Computed values

- Ba3SrTa2O9 (P321): r2SCAN meta-GGA G 49 GPa, elastic modulus (E) 128 GPa
- NaZnP (P4/nmm): DFT (PBE) formation energy per atom -0.43 eV/atom
- Ba₂BC₂N₂(CN) (Cm), compare: mixture: LDA against the same mixture energy above the competing phase assemblage in the local-density approximation 449 meV per atom
- NaNi2BeAs (P4/nmm): r2SCAN+rVV10 (remark: the magnetic order is undecided) magnetic moment per atom 0.00 Bohr magnetons per atom
- LiY₃As₂Se₂ (R-3m): HSE06 hybrid DFT formation energy per atom -1.84 eV/atom
- La₃Ir₇B₂ (R-3m): r2SCAN meta-GGA computed bandgap 0.00 eV
- Lu₂O₃ (C2/m): DFT (PBE) cell volume per atom 15.5 Å³/atom; vs observed: Lu2O3 (I213): volume 14.02 Å³/atom (diffraction)
- LuMnAsSe (Pmmn): r2SCAN meta-GGA computed bandgap 0.22 eV